{"compound": "lithium niobate-type TiMgO3", "system": "-1% axial strain in the [0001] direction", "method": "HSE06+BSE", "binding energy of the lowest direct exciton [eV]": 0.846, "energy of the lowest bright exciton [eV]": 4.488, "refractive index at 589 nm with excitons": 2.303, "experiment": "unstrained TiMgO3 (geikielite (hexagonal), R-3): refractive index 2.19 (mean index)"}
{"compound": "Ga2In3As2P3", "space_group": "R3m, no. 160", "method": "HSE06", "formation energy [eV/atom]": -0.35}
{"compound": "Pb2SeTe", "space_group": "Pmm2", "method": "B3LYP", "volume [Å³/atom]": 35.4}
{"compound": "AlLa2Si", "space_group": "Amm2, no. 38", "method": "PBEsol", "phonon-limited resistivity at 300 K [μΩ cm]": 76.1}
{"compound": "RhNaS2", "space_group": "P-3m1, no. 164", "method": "SG4", "volume [Å³/atom]": 17.5}
{"compound": "RbZn4P2Bi", "space_group": "R-3m, no. 166", "method": "PET-MAD-S 1.6 (machine-learned potential)", "shear modulus (Hill average) [GPa]": 26.26, "Young's modulus (Hill average) [GPa]": 66.37, "elastic constant C11 [GPa]": 97.17, "elastic constant C12 [GPa]": 30.72, "elastic constant C13 [GPa]": 24.69, "elastic constant C33 [GPa]": 72.40}
{"compound": "GaIn", "space_group": "Fd-3m, no. 227", "method": "TM", "volume [Å³/atom]": 21.3}
{"compound": "α-GeTe", "space_group": "R3m", "system": "+1% uniaxial strain along [11-20]", "method": "MS0", "volume [Å³/atom]": 26.3, "experiment": "unstrained GeTe (Fm-3m): volume 27.27 Å³/atom (diffraction)"}
{"compound": "TlY2RbS4", "space_group": "P-6m2, no. 187", "method": "PET-OMAD-S (machine-learned potential)", "remark": "without LO-TO splitting", "highest zone-center phonon frequency [cm-1]": 308}
{"compound": "Ta2BaF6", "space_group": "P-31m, no. 162", "method": "WC", "volume [Å³/atom]": 14.8}
{"compound": "AgCs2Sb", "space_group": "Cmcm, no. 63", "method": "LAK", "volume [Å³/atom]": 44.7}
{"compound": "BiCd2Ag3O6", "space_group": "C2/m, no. 12", "system": "ε_biax = -1% in the (010) plane", "method": "mBEEF", "calculated band gap [eV]": 0.00}
{"compound": "Mg2Cd3Se5", "space_group": "R3m, no. 160", "method": "PBEsol", "remark": "without LO-TO splitting", "highest zone-center phonon frequency [cm-1]": 303}
{"compound": "SnInNaF6", "space_group": "P312, no. 149", "system": "(0001)-plane biaxial strain: +1%, cell clamped out of plane", "method": "r2SCAN", "remark": "without LO-TO splitting", "highest zone-center phonon frequency [cm-1]": 542}
{"compound": "SnCu4Pd", "space_group": "F-43m, no. 216", "method": "r2SCAN", "remark": "without LO-TO splitting", "highest zone-center phonon frequency [cm-1]": 333}
{"compound": "YNaO2", "space_group": "P63/mmc, no. 194", "system": "+2% axial strain in the [11-20] direction", "method": "r2SCAN", "remark": "without LO-TO splitting", "highest zone-center phonon frequency [cm-1]": 527}
{"compound": "InK3I4", "space_group": "I4/mmm, no. 139", "system": "+2% axial strain in the [100] direction", "method": "SevenNet-0 (machine-learned potential)", "energy relative to the unstrained cell [meV/atom]": 1.293, "uniaxial stress, positive in tension [GPa]": 0.430}
{"compound": "CuAu-ordered InCuTe2", "space_group": "P-4m2, no. 115", "method": "PBEsol", "volume [Å³/atom]": 29.7, "experiment": "InCuTe2 (I-42d): volume 29.33 Å³/atom (diffraction)"}
{"compound": "AlLaF6", "space_group": "R-3, no. 148", "method": "r2SCAN", "mean electronic relative permittivity": 1.905, "long-wavelength refractive index (mean over directions)": 1.380, "birefringence (extraordinary less ordinary index)": 0.000}
{"compound": "InRb2SbTe4", "space_group": "P2/m, no. 10", "method": "PBEsol", "remark": "doubtful", "mean electronic relative permittivity": 11.30, "long-wavelength refractive index (mean over directions)": 3.361}
{"compound": "CrS", "space_group": "P63/mmc", "system": "on the lattice of CrSe", "method": "PBEsol", "remark": "without LO-TO splitting", "highest zone-center phonon frequency [cm-1]": 248}
{"compound": "AuHf4GeN2", "space_group": "P-6m2, no. 187", "method": "r2SCAN", "formation energy [eV/atom]": -1.19}
{"compound": "Hf2Te2Se5S3", "space_group": "P1", "method": "SevenNet-l3i5+D3(BJ) (machine-learned potential)", "volume [Å³/atom]": 24.5}
{"compound": "ZnAu4In3", "space_group": "P4/mmm, no. 123", "method": "r2SCAN", "volume [Å³/atom]": 19.2}